* wurtzite CdTe [P63mc]: PET-OMat-S+D3(BJ) (machine-learned potential) volume 34.7 Å³/atom; vs measured: CdTe (F-43m): volume 34.01 Å³/atom (diffraction)
* intermetallic LiPdCu6 [P4/nmm], superlattice with a 2 + 2 repeat: MACE-MPA-0 (machine-learned potential) volume 12.6 Å³/atom
* intermetallic Mn3Fe3Co2 [Pmm2], superlattice with a 1 + 1 repeat: MEAM (force field) volume 11.7 Å³/atom
* vanadium molybdenum silicide V3Mo3Si2 [R32], superlattice with a 1 + 1 repeat: r²SCAN volume 13.6 Å³/atom
* intermetallic MnIr3 [P63/mmc]: PET-OMat-S (machine-learned potential) (remark: not the ground state) volume 13.8 Å³/atom
* AgCu2I4 [P-42m]: GFN1-xTB (tight binding) volume 33.2 Å³/atom
* C15 TiCo2: SevenNet-0 (machine-learned potential) volume 12.3 Å³/atom; vs measured: volume 12.55 Å³/atom (diffraction)
* intermetallic Pt2Ag5Au5 [Pmmm], superlattice with a 1 + 1 repeat: EAM (force field) volume 16.4 Å³/atom